Simulation summary

We ran PET-OMAD-S (machine-learned potential) on InGa<sub>3</sub>N<sub>3</sub>As (Cm, No. 8) and found that its volume is 16.2 Å^3/atom. When Al2CO (R3m) is calculated with DFT-PBEsol, the volume is 11.4 Å^3/atom. We ran PBEsol+D3(BJ) on In<sub>2</sub>AlGa<sub>3</sub>N<sub>6</sub> (Cm, No. 8) and found that its volume is 12.4 Å^3/atom. We ran DFT-PBEsol on MgZnO<sub>2</sub> (R3m, No. 160) and found that its volume is 11.8 Å^3/atom. When sodium orthoantimonate (P2/c, No. 13) is calculated with DFT-PBE, the volume is 12.7 Å^3/atom. Experimentally, Na3SbO4 (P2/c) has a volume of 12.21 Å³/atom (diffraction). When GeSiCSn (P3m1, No. 156) is calculated with DFT-PBE, the volume is 19.0 Å^3/atom. We ran DFT (LDA) on ScInGe<sub>2</sub>O<sub>7</sub> (C2, No. 5) and found that its volume is 12.3 Å^3/atom. We ran MACE-MPA-0+D3(BJ) (machine-learned potential) on NbNO (C2/m, No. 12) and found that its volume is 13.9 Å^3/atom. As measured, NbNO (P21/c) has a volume of 10.65 Å³/atom (diffraction). When LaLuTa2O8 (P2) is calculated with MACE-MPA-0 (machine-learned potential), the volume is 13.3 Å^3/atom. When NbRu<sub>2</sub>Al (P4/mmm, No. 123) is calculated with MACE-MPA-0 (machine-learned potential), the volume is 14.9 Å^3/atom. Experimentally, NbRu2Al (Fm-3m) has a volume of 14.43 Å³/atom (diffraction). When Nb3C2N (P6322) is calculated with DFT-PBE, the volume is 11.2 Å^3/atom. When AlGa2BP4 (P-42m) is calculated with DFT (LDA), the volume is 17.6 Å^3/atom. We ran PET-OMat-S (machine-learned potential) on In<sub>3</sub>GaBi<sub>4</sub> (I-42m, No. 121) and found that its volume is 30.5 Å^3/atom. We ran PET-OMat-S (machine-learned potential) on ZrCuSiP (P4/nmm) and found that its volume is 15.3 Å^3/atom. We ran DFT-PBE on rock-salt AgBr (Fm-3m) and found that its volume is 24.9 Å^3/atom. Experiment gives it a volume of 24.07 Å³/atom (diffraction). We ran DFT-PBE on Mg2PBr (P-6m2) and found that its volume is 26.0 Å^3/atom. When rock-salt europium(II) oxide is calculated with MACE-MPA-0 (machine-learned potential), the volume is 16.4 Å^3/atom. In the lab, EuO (Fm-3m) shows a volume of 17.01 Å³/atom (diffraction). When HfTaCN (R3m, No. 160) is calculated with SevenNet-0 (machine-learned potential), the volume is 11.6 Å^3/atom. When GeSi<sub>7</sub> (Cm, No. 8) is calculated with PET-OMat-S (machine-learned potential), the volume is 20.8 Å^3/atom. We ran DFT-PBEsol on ThGeTe (I4/mmm, No. 139) and found that its volume is 26.3 Å^3/atom. We ran PET-OMat-S+D3(BJ) (machine-learned potential) on Cs<sub>2</sub>Rb<sub>2</sub>WSeO<sub>6</sub> (P3, No. 143) and found that its volume is 25.0 Å^3/atom. When Zn7Ag (P-6m2) is calculated with DFT-PBEsol, the volume is 14.3 Å^3/atom. We ran DFT-PBEsol on TaZrNb<sub>2</sub>W<sub>2</sub> (Pmma, No. 51) and found that its volume is 18.2 Å^3/atom. We ran PET-MAD-S 1.6+D3(BJ) (machine-learned potential) on In<sub>2</sub>AlPAs<sub>2</sub> (Cm, No. 8) and found that its volume is 25.2 Å^3/atom.